Computed values

## Ti4PtSi3 (Pm, #6), +3% strain applied along the [001] axis
PBE results
distance from platinum to the furthest atom in its first coordination sphere: 2.870 Å
avg. transverse strain ε_T: -0.976 %

## Ga2AlN3 (Imm2, #44)
rSCAN results
V/N: 11.0 A^3/atom

## In5GaP6 (P3m1, #156), under uniaxial strain of +1.5% in the [0001] direction, other dimensions fixed
PBEsol results
average nearest-neighbor distance: 2.506 Å
smallest first-neighbour distance of gallium: 2.373 Å
distance from gallium to the furthest atom in its first coordination sphere: 2.477 Å

## Rb2GeSe3 (C2/m, #12), +3% (001) biaxial strain
LDA results
calculated minimum direct energy gap: 1.504 eV

## rock-salt VN (Fm-3m)
LDA results
V/N: 8.3 A^3/atom
observed: volume 8.82 Å³/atom (293 K, diffraction)

## Hf2ZrNbN4 (P-6m2)
r2SCAN results
density of electronic states g(E) within roughly 0.2 eV on either side of the Fermi level: 0.386 states/eV per atom

## ZrTa5C6 (P-3m1, #164), -2% (0001) biaxial strain
PET-OMat-S (machine-learned potential) results
V/N: 11.2 A^3/atom

## 21R-SiC, +1.5% strain applied along the [0001] axis
PBEsol results
V/N: 10.5 A^3/atom
observed: unstrained SiC (P3m1): volume 10.34 Å³/atom (diffraction)

## ordered W0.5Mo0.5Te2, free-standing 2D crystal
LDA results
hole effective mass m_h* harmonically averaged over directions: 0.540 m_0

## ZrCo3B2 (P6/mmm)
WC results
calculated E_g: 0.00 eV

## body-centered cubic Na
PBEsol results
V/N: 36.3 A^3/atom
observed: volume 39.49 Å³/atom (293 K, diffraction)

## ordered Si0.5Ge0.5 (R3m, #160)
PBEsol results
V/N: 21.2 A^3/atom

## ordered ZrSe0.75S1.25 (Cm, #8)
PBE+D3(BJ) results
⟨d_NN⟩ (Zr site, 6-fold coordination): 2.605 Å

## NbP (I41md), +0.75% biaxial strain in the (100) plane
PBE results
V/N: 16.2 A^3/atom

## GaB3N2P2 (Pmm2, #25)
r2SCAN0 results
calculated E_g: 1.81 eV

## V2MnCo (P4/mmm, #123)
LDA results
net spin moment: 0.25 μ_B/atom

## ordered HgTe0.5S0.5 (R-3m, #166)
PBE results
total DOS at the Fermi energy: 0.542 states/eV per atom
Fermi velocity averaged over the Fermi surface: 7.521 10⁵ m/s

## ordered Hf0.75Ti0.25O2 (Immm, #71), +2.25% (001) biaxial strain
PBEsol results
distance from titanium to the furthest atom in its first coordination sphere: 2.076 Å
ε_zz (z normal to the (001) plane): -0.776 %

## AlCu (P4/mmm, #123), using the CuNi cell parameters
PBEsol results
calculated E_g: 0.00 eV
observed: unstrained AlCu (body-centered orthorhombic): band gap 0 eV (metallic, no gap)

## Bi2OTe2 (P4/nmm, #129)
r2SCAN+D3(BJ) results
theoretical density: 8.159 g/cc
average nearest-neighbor distance: 2.717 Å
a: 4.197 Å
c lattice constant: 15.92 Å
d_avg (Te site to first-shell neighbours): 3.027 Å

## cotunnite-type CaH2 (Pnma, #62), -0.8% (010) biaxial strain
WC results
remark: doubtful: the result may have an error that comes from the set-up or the analysis
electron effective mass m*: 0.73 m_0

## PbZrO3 (P4mm, #99)
GW (G0W0@PBE) results
calculated minimum direct energy gap: 3.276 eV

## Ti3NbO8 (P2/m, #10), +1.5% (100) biaxial strain
rVV10 results
remark: doubtful
density of electronic states g(E) within roughly 0.4 eV on either side of the Fermi level: 0.371 states/eV per atom

## CdZn3STe3 (Pmm2, #25)
HSE03 results
calculated E_g: 1.19 eV